With r2SCAN+SOC, we obtain for AgPbSeI in #160 a computed band gap of 1.25 eV.

With CAM-B3LYP, we obtain for CdI2-type HfSe₂ (uniaxial strain ε = -0.5% along [11-20]) a computed band gap of 3.65 eV. Measurements on unstrained HfSe2 (P-3m1) find a band gap of 1.13 eV.

Calculations on Li2HfI6 in P-31m with HSE06+D3 yield a computed band gap of 3.10 eV.

Calculations on Cs4TlCl5 in I4 (+1.2% uniaxial strain along [100]) with GGA-PBEsol yield a computed band gap of 4.18 eV.

Calculations on RbBrF₆ in #166 with HSE yield a computed band gap of 5.36 eV.

With HSE, we obtain for TiVSi₂C₄ in #6 a computed band gap of 0.00 eV.

Calculations on wurtzite BAs in P63mc with HSE yield a computed band gap of 1.77 eV. As measured, BAs (cubic (zinc blende), F-43m) has a band gap of 1.82 eV (single crystal, 300 K, UV-visible absorption).

With SOGGA11, we obtain for Zr₅Cd in #65 a computed band gap of 0.00 eV.